## orthorhombic Cd₂Zn₆SeS₅Te₂ [Cmm2, #35], -1% biaxial strain in the (001) plane
PBE+D3 results
theoretical direct band gap: 0.995 eV

## V4CP2 [P-62m]
DFT-PBE results
formation energy from the elements: -0.78 eV atom⁻¹

## rhombohedral ZrSi₃O₈ [R3m, #160], at 0.5 GPa
DFT-PBE results
volume change: -0.424 %

## tetragonal intermetallic MnFe [P4/nmm, #129], +1.5% biaxial strain in the (001) plane
DFT-PBEsol results
volume: 11.0 Å³/atom

## half-Heusler PdMnSb [F-43m]
DFT-PBEsol results
average DOS within approximately ±0.2 eV of the Fermi level: 0.274 states/eV per atom
Fermi-surface average of v_F: 7.928 10⁵ m/s
spin polarization ratio near the Fermi energy: 62.36 %
largest on-site spin moment: 3.847 Bohr magnetons
orientationally averaged unscreened plasma frequency: 5.097 eV
directionally averaged resistivity–mean free path product: 16.43 10⁻¹⁶ Ω m²
observed: ordered moment = 3.95 μB (half-Heusler, for Mn, spin moment only, XMCD sum rules)

## AuIn [Pm-3m]
DFT-PBE results
volume: 21.5 Å³/atom

## orthorhombic intermetallic LiZr₂NiIn [Cmmm, #65], +1% biaxial strain in the (001) plane
LAK results
volume: 19.3 Å³/atom

## alpha′-CoFe
AM05 results
average DOS within approximately ±0.2 eV of the Fermi level: 0.675 states/eV per atom
Fermi-surface average of v_F: 3.993 10⁵ m/s
spin polarization ratio near the Fermi energy: -53.81 %
largest on-site spin moment: 2.746 Bohr magnetons
observed: ordered moment = 2.9 μB (for Fe)

## Mg2CdZnTe4 [R3m]
MACE-MPA-0 (machine-learned potential) results
remark: without LO-TO splitting
highest Γ-point phonon frequency: 254 cm⁻¹

## TaIrV [Pnma]
DFT-PBEsol results
ρ: 15.28 g/cc
mean nearest-neighbour distance: 2.498 angstrom
a-axis length: 6.518 angstrom
unit-cell parameter b: 3.864 angstrom
unit cell dimension c: 7.322 angstrom
mean V-site bond distance (CN = 9): 2.615 angstrom

## tetragonal cadmium tin oxide (CdSnO₂) [P4/nmm, #129]
rev-vdW-DF2 results
remark: doubtful
unit cell dimension c: 8.011 angstrom

## CdTeMoO₆, ultrathin sheet
PBE0@PBE results
theoretical energy band gap: 5.39 eV

## BiTe [P-3m1], -1% biaxial strain in the (0001) plane
PBE+D3(BJ) results
E(ε) − E(0): 1.491 meV atom⁻¹
⟨σ_∥⟩ (tension positive): -0.657 GPa

## orthorhombic intermetallic Co₂RuNi [Cmmm, #65]
DFT-PBE results
remark: doubtful: it includes the strain energy of another functional's geometry
formation energy from the elements: 0.16 eV atom⁻¹

## monoclinic Co₂Ru₂GeSi₃ [Pm, #6]
DFT-PBE results
net spin moment: 0.14 Bohr magnetons per atom

## rhombohedral titanium bismuth iron oxide (TiBiFe₂O₆) [R3, #146], -2.25% uniaxial strain along [0001], other dimensions held
DFT-PBEsol results
remark: not the ground state
mean nearest-neighbour distance: 1.975 angstrom
d_min(Fe–first shell): 1.942 angstrom
maximum first-shell bond length around iron: 2.146 angstrom

## Mg2InAlO5 [P63/mmc]
DFT-PBEsol results
remark: doubtful
hole eff. mass (directional harmonic avg.): 2.266 mₑ

## hexagonal yttrium silver oxide (YAgO₂) [P6₃/mmc, #194], +3.6% biaxial strain in the (0001) plane
PET-OMAD-S+D3(BJ) (machine-learned potential) results
E(ε) − E(0): 23.23 meV atom⁻¹
⟨σ_∥⟩ (tension positive): 6.152 GPa

## zincblende HfC
DFT (LDA) results
theoretical energy band gap: 0.20 eV

## trigonal AlBN₂ [P3m1, #156], -1.5% biaxial strain in the (0001) plane
DFT-PBEsol results
theoretical direct band gap: 5.054 eV

## monoclinic Hg₃S₂Se [Cc, #9]
DFT-HSE06 results
theoretical energy band gap: 0.21 eV

## Sn3PO4F3 [R3], +1% biaxial strain in the (0001) plane
HSE06@PBE results
theoretical energy band gap: 4.90 eV
observed: unstrained Sn3PO4F3 (R3): band gap = 4.31 eV (powder, 295 K, diffuse reflectance)

## B2 IrGa
PET-MAD-S 1.6 (machine-learned potential) results
volume: 13.8 Å³/atom
observed: volume = 13.55 Å³/atom (diffraction)

## GeSe, ultrathin sheet, on the lattice of GeTe
DFT (LDA) results
ionization potential: 5.51 eV

## InTe [Fm-3m], -3.6% biaxial strain in the (001) plane
PBE+D3(BJ) results
average DOS within approximately ±0.2 eV of the Fermi level: 0.357 states/eV per atom
E(ε) − E(0): 27.76 meV atom⁻¹
⟨σ_∥⟩ (tension positive): -4.488 GPa

## cubic Al [Fm3̄m, #225]
DFT-PBEsol results
volume: 16.2 Å³/atom
observed: volume = 16.41 Å³/atom (diffraction)

## orthorhombic magnesium copper oxide (MgCu₂O₃) [Cmc2₁, #36]
DFT-PBE results
ρ: 4.611 g/cc
mean nearest-neighbour distance: 1.968 angstrom
a-axis length: 3.287 angstrom
unit-cell parameter b: 16.61 angstrom
unit cell dimension c: 5.260 angstrom
mean Cu-site bond distance (CN = 4): 1.979 angstrom

## orthorhombic intermetallic Nb₃Mo₃PtAl [Pmm2, #25]
rSCAN results
theoretical energy band gap: 0.00 eV

## rhombohedral intermetallic TiMo₄ [R3̄m, #166]
PET-OMat-S (machine-learned potential) results
volume: 16.3 Å³/atom

## tetragonal GeS₂ [I4̄2d, #122]
SevenNet-l3i5 (machine-learned potential) results
lowest zone-center optical phonon frequency (negative if imaginary): 76.57 cm⁻¹

## orthorhombic NiSi [Pnma, #62], -1% uniaxial strain along [010]
DFT-PBE results
average DOS within approximately ±0.2 eV of the Fermi level: 0.261 states/eV per atom
E(ε) − E(0): 0.349 meV atom⁻¹
uniaxial stress (+ tensile, − compressive): -0.937 GPa

## orthorhombic indium gallium phosphide (InGaP₂) [Pmn2₁, #31]
CHGNet 0.3.0 (machine-learned potential) results
volume: 23.0 Å³/atom